Benchmark for MgCuAs (Pnma)

Volume: expt.: 16.40 Å³/atom (diffraction) | calculated: DFT (PBEsol) 16.1 Å³/atom; r2SCAN+rVV10 16.12 Å³/atom; DFT (r2SCAN) 16.28 Å³/atom